Simulation summary

When tetragonal PdNi2Zn (P4/mmm, tetragonal) is calculated with PBEsol, the magnetic moment is 0.27 μB per atom.

We ran LDA on Ni3AgInBi (P-6m2) and found that its formation energy from the elements is 0.26 eV/atom.

When orthorhombic InAlPAs (Pmm2, orthorhombic) (+1.5% uniaxial deformation along [001]) is calculated with PET-OMat-S (machine-learned potential), the mean atomic volume is 24.9 Å3/atom.

We ran HSE06 on orthorhombic NbZrW2C4 (Imma, orthorhombic) (Imma site ordering, fraction of unlike pairs = 62%) and found that its density of states within about 0.4 eV of the Fermi energy is 0.315 states/eV per atom.

When trigonal Pt3S3Se2Te (P3m1, trigonal) is calculated with optPBE-vdW, the computed E_g is 0.00 eV.

We ran HSE06 on UBiTe (P4/nmm) (+2% biaxial strain in the (001) plane) and found that its computed E_g is 0.00 eV.

When tetragonal BaAl2TiO6 (P4/mmm, tetragonal) is calculated with SevenNet-0 (machine-learned potential), the formation energy from the elements is -2.56 eV/atom.

We ran PBEsol on tetragonal Sc2BC2 (I4/mmm, tetragonal) (under biaxial strain of +1.5% in the (001) plane) and found that its out-of-plane strain ε_⊥ for the (001) orientation is -0.249 %.

When monoclinic ordered Zr0.8Ti0.2N (C2/m, monoclinic) (cell parameters taken from Zr4TiO5) is calculated with PBEsol, the computed E_g is 0.00 eV.

We ran PBEsol on orthorhombic Cu3MnO4 (Cmmm, orthorhombic) and found that its mean atomic volume is 9.8 Å3/atom.

We ran rev-vdW-DF2 on Sc2CuInO5 (P3m1) and found that its mean atomic volume is 12.4 Å3/atom.

We ran OFR2 on Fe3Ir4Si (I4/mmm) and found that its magnetic moment is 0.00 μB per atom.

We ran r²SCAN+rVV10 on trigonal GeSb4Se7 (P-3m1, trigonal) (+0.5% uniaxial deformation along [1-100]) and found that its mean atomic volume is 26.3 Å3/atom.

When KHI2 (R-3m) is calculated with PET-OMat-S+D3(BJ) (machine-learned potential), the C11 is 8.48 GPa, the C12 is 8.36 GPa, the C13 is 9.15 GPa, the C33 is 21.41 GPa and the C44 is -0.51 GPa.

When monoclinic K4AuCuAsP (Cm, monoclinic) (2 GPa) is calculated with HSE06, the conduction-band effective mass is 0.35 m₀.

When SnGe4Se4Te (R3m) is calculated with LDA, the computed E_g is 0.32 eV.

When tetragonal MoCo4Al5 (P4/mmm, tetragonal) (-3% biaxial (100) strain at constant perpendicular cell length) is calculated with PBEsol, the computed E_g is 0.00 eV.

We ran PBEsol on Ruddlesden-Popper Ba2SnO4 (I4/mmm) and found that its conduction-band effective mass is 0.38 m₀.

When LuScH2Br4 (P-62m) is calculated with HSE06+D3, the energy relative to the ordered P-6m2 structure is -2.538 meV/atom.

When orthorhombic tin diiodide (Pnma, orthorhombic) is calculated with HSE12s, the computed smallest valence-to-conduction band gap at the same k-point is 2.627 eV. Experimentally, SnI2 (layered 2H-PbI2 type (1T) monolayer, P-3m1) has a band gap of 2.94 eV (monolayer, film, scanning tunnelling spectroscopy).

When triclinic La4Ni3PtO10 (P-1, triclinic) (-3% biaxial (001) strain at constant perpendicular cell length) is calculated with r²SCAN, the magnetic moment is 0.22 μB per atom.

When rhombohedral manganese hexafluorozirconate (R-3, rhombohedral) is calculated with LDA, the computed E_g is 2.11 eV.

We ran PBEsol on tetragonal Y4Hf3 (I4/mmm, tetragonal) (under biaxial strain of +3% in the (001) plane) and found that its computed E_g is 0.00 eV.

We ran HSE06 on rhombohedral Lu8O8H7F (R3m, rhombohedral) (20 GPa) and found that its computed E_g is 4.35 eV.